DFT results

Calculations on TaVNi₆ [Cmmm] (uniaxially strained by +2% along [100]) with PBEsol (remark: without LO-TO splitting) yield a maximum zone-center phonon frequency (no LO-TO splitting) of 281 cm-1.
Calculations on MgHg₃SeTe₃ [R3m] (biaxial ε∥ = -1.6%, (0001) plane) with PET-OMat-S (machine-learned potential) (remark: without LO-TO splitting) yield a maximum zone-center phonon frequency (no LO-TO splitting) of 253 cm-1.
Calculations on ZrSe [P6̄m2] (at the lattice parameters of ZrTe) with HISS (remark: without LO-TO splitting) yield a maximum zone-center phonon frequency (no LO-TO splitting) of 182 cm-1.
Calculations on MgRh₃B [Pm3̄m] with LDA (remark: without LO-TO splitting) yield a maximum zone-center phonon frequency (no LO-TO splitting) of 630 cm-1.
With PBEsol, we obtain for TiTa2Ru [Immm] (remark: without LO-TO splitting) a maximum zone-center phonon frequency (no LO-TO splitting) of 263 cm-1.
Calculations on SnPb3F4Br4 [Cm] (+1.6% uniaxial strain along [010], other dimensions held) with rVV10 (remark: without LO-TO splitting) yield a maximum zone-center phonon frequency (no LO-TO splitting) of 323 cm-1.
As measured, SiP (Cmc21) has a highest zone-centre phonon of 554 cm⁻¹ (polarised Raman). With r²SCAN+D3(BJ), we obtain for SiP [R3̄m] (remark: without LO-TO splitting) a maximum zone-center phonon frequency (no LO-TO splitting) of 563 cm-1.
Calculations on MgZnSeTe [I2₁2₁2₁] (pressurized to 8 GPa) with r2SCAN (remark: without LO-TO splitting) yield a maximum zone-center phonon frequency (no LO-TO splitting) of 336 cm-1.
With HSE06, we obtain for BaIn₂ [P6/mmm] (remark: without LO-TO splitting) a maximum zone-center phonon frequency (no LO-TO splitting) of 156 cm-1.
Calculations on Zr2B [R-3m] with PBEsol (remark: without LO-TO splitting) yield a maximum zone-center phonon frequency (no LO-TO splitting) of 768 cm-1.
Calculations on TaAu₂ [P6/mmm] with r2SCAN (remark: without LO-TO splitting) yield a maximum zone-center phonon frequency (no LO-TO splitting) of 175 cm-1.
With MACE-MPA-0 (machine-learned potential), we obtain for Hf₃TiPd₂ [P4mm] (biaxial ε∥ = -0.8%, (001) plane) (remark: without LO-TO splitting) a maximum zone-center phonon frequency (no LO-TO splitting) of 235 cm-1.
Calculations on ScRhNiZn [F-43m] with HSE06 (remark: without LO-TO splitting) yield a maximum zone-center phonon frequency (no LO-TO splitting) of 254 cm-1.
Calculations on LaAg₂GaS₄ [I4̄] with MACE-MPA-0 (machine-learned potential) (remark: without LO-TO splitting) yield a maximum zone-center phonon frequency (no LO-TO splitting) of 301 cm-1.
With LDA, we obtain for Pb₃CdSTe₃ [R3m] (remark: without LO-TO splitting) a maximum zone-center phonon frequency (no LO-TO splitting) of 190 cm-1.
With rVV10, we obtain for PbSc₂S₄ [R3̄m] (remark: without LO-TO splitting) a maximum zone-center phonon frequency (no LO-TO splitting) of 329 cm-1.
With r2SCAN, we obtain for BeZn₃S₂Se₂ [Amm2] (remark: without LO-TO splitting) a maximum zone-center phonon frequency (no LO-TO splitting) of 481 cm-1.
With optB88-vdW, we obtain for Sr₃AuN [Pm3̄m] (remark: without LO-TO splitting) a maximum zone-center phonon frequency (no LO-TO splitting) of 245 cm-1.
With spline MEAM (force field), we obtain for Ti [P6/mmm] (-1.2% uniaxial strain along [1-100]) (remark: without LO-TO splitting) a maximum zone-center phonon frequency (no LO-TO splitting) of 214 cm-1.
Calculations on NaSbW₂O₈ [I4̄] with PBEsol (remark: without LO-TO splitting) yield a maximum zone-center phonon frequency (no LO-TO splitting) of 886 cm-1.
With HISS, we obtain for C15 NbCr2 [Fd-3m] (remark: without LO-TO splitting) a maximum zone-center phonon frequency (no LO-TO splitting) of 419 cm-1.
When unstrained LiNbO3 (R-3) is measured, the highest zone-centre phonon is 738 cm⁻¹ (powder, Raman scattering). Calculations on ferroelectric LiNbO3 [R3c] (-1% biaxial strain in the (11-20) plane) with r2SCAN (remark: without LO-TO splitting) yield a maximum zone-center phonon frequency (no LO-TO splitting) of 894 cm-1.
With r2SCAN, we obtain for Ba₂InO₃F [P4/nmm] (biaxial ε∥ = -1%, (001) plane) (remark: without LO-TO splitting) a maximum zone-center phonon frequency (no LO-TO splitting) of 611 cm-1.
Calculations on Pb₃SnS₄ [C2/m] (biaxial ε∥ = +0.75%, (001) plane) with PBEsol (remark: without LO-TO splitting) yield a maximum zone-center phonon frequency (no LO-TO splitting) of 230 cm-1.